{"formula": "BiAs3Se3Te3", "case": "sheet, on the lattice of BiSb3Se3Te3", "xc": "r2SCAN", "mean nearest-neighbour (NN) spacing [Å]": 2.693, "z_max − z_min of the atomic positions [Å]": 7.018, "As-site bond length averaged over the 6 nearest neighbours [Å]": 2.911}
{"formula": "β-In2Se3", "sg": "R-3m", "case": "biaxially strained by -1.5% in the (0001) plane", "xc": "PBE+D3(BJ)", "εzz (z normal to the (0001) plane) [%]": 1.525}
{"formula": "AlGa5As6", "sg": "Cm", "case": "biaxially strained by +0.5% in the (001) plane", "xc": "r2SCAN", "maximum first-shell Ga–neighbour separation r_max [Å]": 2.471, "εzz (z normal to the (001) plane) [%]": -0.344}
{"formula": "Ge3Si5", "sg": "Amm2", "case": "-0.8% [010] uniaxial strain", "xc": "SevenNet-l3i5 (machine-learned potential)", "remark": "without LO-TO splitting", "maximum zone-center phonon frequency (no LO-TO splitting) [1/cm]": 437}
{"formula": "TaOSe", "sg": "Cmmm", "xc": "SevenNet-0 (machine-learned potential)", "V/N [A^3/atom]": 17}
{"formula": "Co9Mg5P7", "sg": "P-6", "case": "-2% [0001] uniaxial strain", "xc": "PET-OMat-S (machine-learned potential)", "strain energy per atom [meV atom⁻¹]": 2.128, "applied uniaxial stress (σ > 0 for tension) [GPa]": -2.600}
{"formula": "rutile HfO2", "xc": "PBE", "V/N [A^3/atom]": 13, "experiment": "HfO2 (P21/c): volume = 11.53 Å³/atom (diffraction)"}
{"formula": "Sb4SeTe5", "sg": "P1", "xc": "r2SCAN", "remark": "doubtful: it includes the strain energy of another functional's geometry", "enthalpy of formation [eV atom⁻¹]": -0.1}
{"formula": "MoWO6", "sg": "Amm2", "case": "biaxially strained by -2% in the (001) plane", "xc": "PBE", "strain energy per atom [meV atom⁻¹]": 9.536, "mean in-plane normal stress in the tension-positive convention [GPa]": -5.261}
{"formula": "Cu3NaF7", "sg": "C2/c", "case": "biaxially strained by -3% in the (010) plane", "xc": "PBE", "remark": "doubtful", "highest spin magnetic moment among all atomic sites [μB]": 0.667, "strain energy per atom [meV atom⁻¹]": 10.36, "mean in-plane normal stress in the tension-positive convention [GPa]": -4.130}
{"formula": "AlN", "sg": "Fm-3m", "xc": "PBE", "K0 [GPa]": 253, "experiment": "bulk modulus = 221 GPa (rocksalt)"}
{"formula": "CoPtO2 delafossite", "xc": "rSCAN", "remark": "doubtful", "density of states N(E) averaged over approximately EF ± 0.2 eV [states/eV per atom]": 0.135}
{"formula": "Nb2Mo4N3", "sg": "C2/m", "xc": "MACE-MPA-0 (machine-learned potential)", "enthalpy of formation [eV atom⁻¹]": -0.5}
{"formula": "NaAg3Li4S4", "sg": "P-43m", "case": "-1% biaxial strain in the (001) plane", "xc": "PBE", "V/N [A^3/atom]": 18}
{"formula": "Ag2I3", "sg": "R-3c", "case": "under an applied pressure of 3 GPa", "xc": "PET-MAD-S 1.6 (machine-learned potential)", "V/N [A^3/atom]": 30}
{"formula": "WGe2", "sg": "I4/mmm", "case": "biaxially strained by +0.5% in the (100) plane", "xc": "PBEsol", "density of states N(E) averaged over approximately EF ± 0.2 eV [states/eV per atom]": 0.291, "average Fermi velocity [10⁵ m/s]": 4.705, "strain energy per atom [meV atom⁻¹]": 0.807, "mean in-plane normal stress in the tension-positive convention [GPa]": 1.873}